Task: estimate the rev-vdW-DF2 result for HfPtSe4 (space group C2/m) (-2.4% biaxial strain in the (100) plane).
Answer: cell volume per atom 22.8 Å3/atom

Q: What does PBEsol give for ordered Sc<sub>0.5</sub>Ga<sub>0.5</sub>N (space group #156)?
A: The cell volume per atom is 12.8 Å3/atom.

Q: What does PBE give for SrCd<sub>2</sub>Sb<sub>2</sub> (space group #164)?
A: The cell volume per atom is 31.4 Å3/atom.
As measured, SrCd2Sb2 (P-3m1) has a volume of 30.04 Å³/atom (diffraction).

Q: What does PBE give for Cd3SSeTe (space group No. 156)?
A: The cell volume per atom is 30.6 Å3/atom.

Task: estimate the PBE result for La<sub>2</sub>RuCuSb<sub>4</sub> (space group #115).
Answer: cell volume per atom 25.5 Å3/atom

Q: What does PBE give for lead zirconate titanate 50/50 (space group #123)?
A: The cell volume per atom is 13.6 Å3/atom.

Task: estimate the MACE-MPA-0 (machine-learned potential) result for LaSbIn<sub>2</sub>O<sub>6</sub> (space group #155).
Answer: cell volume per atom 14.2 Å3/atom

Q: What does PET-OMAD-S (machine-learned potential) give for B3 silver monochloride (ε_[110] = +2%, uniaxial)?
A: The cell volume per atom is 25.5 Å3/atom.
Experimentally, unstrained AgCl (Fm-3m) has a volume of 21.33 Å³/atom (diffraction).

Q: What does PBEsol give for KBiHf<sub>2</sub>O<sub>6</sub> (space group #38) (pressurized to 5 GPa)?
A: The cell volume per atom is 13.5 Å3/atom.

Q: What does MACE-MPA-0 (machine-learned potential) give for ordered ZnS<sub>0.5</sub>Se<sub>0.5</sub> (space group #160) (pressurized to 3 GPa)?
A: The cell volume per atom is 21.0 Å3/atom.

Q: What does PBE+D3(BJ) give for 2H-WSe2 (space group P63/mmc)?
A: The cell volume per atom is 19.9 Å3/atom.
In the lab, WSe2 (P63/mmc) shows a volume of 20.15 Å³/atom (diffraction).

Q: What does SevenNet-0 (machine-learned potential) give for elemental antimony (space group #225)?
A: The cell volume per atom is 27.6 Å3/atom.
Experiment gives it a volume of 24.49 Å³/atom (diffraction).

Q: What does PET-OMat-S (machine-learned potential) give for AgSb (space group #63)?
A: The cell volume per atom is 23.1 Å3/atom.

Q: What does PET-MAD-S 1.6 (machine-learned potential) give for TiMoN2 (space group P-3m1)?
A: The cell volume per atom is 9.9 Å3/atom.

Task: estimate the SevenNet-0 (machine-learned potential) result for elemental gallium (space group #64) (remark: doubtful: it relaxed to a cell whose proportions differ from the given one's by over 8%).
Answer: cell volume per atom 20.3 Å3/atom
Experiment gives it a volume of 19.47 Å³/atom (diffraction).

Task: estimate the LDA result for ordered ReSe0.25Te1.75 (space group P3m1).
Answer: cell volume per atom 24.0 Å3/atom

Q: What does SevenNet-l3i5 (machine-learned potential) give for Sr<sub>3</sub>Zr<sub>2</sub>O<sub>7</sub> (space group #139)?
A: The cell volume per atom is 15.5 Å3/atom.

Task: estimate the PBE result for Lu<sub>2</sub>InGaO<sub>6</sub> (space group #164).
Answer: cell volume per atom 13.9 Å3/atom

Task: estimate the MACE-MPA-0 (machine-learned potential) result for ordered Mg<sub>0.25</sub>Cd<sub>0.75</sub>S (space group #160) (ε_[0001] = +2.4%, uniaxial).
Answer: cell volume per atom 25.8 Å3/atom

Task: estimate the PBE result for zinc-blende BP (space group F-43m) (+1.5% uniaxial strain along [111]).
Answer: cell volume per atom 11.9 Å3/atom
In the lab, unstrained BP (F-43m) shows a volume of 11.77 Å³/atom (diffraction).

Q: What does PBE give for chromium monosilicide (space group #198)?
A: The cell volume per atom is 12.1 Å3/atom.
In experiments on it, the volume is 12.33 Å³/atom (diffraction).

Task: estimate the PBEsol result for ordered InP<sub>0.25</sub>As<sub>0.75</sub> (space group #160).
Answer: cell volume per atom 27.5 Å3/atom

Q: What does MACE-MPA-0 (machine-learned potential) give for InGa2AlO6 (space group R3) (-3% uniaxial strain along [0001])?
A: The cell volume per atom is 10.2 Å3/atom.

Task: estimate the PBE result for Ga<sub>2</sub>AlSb<sub>3</sub> (space group #44) (ε_[100] = +1%, uniaxial).
Answer: cell volume per atom 30.2 Å3/atom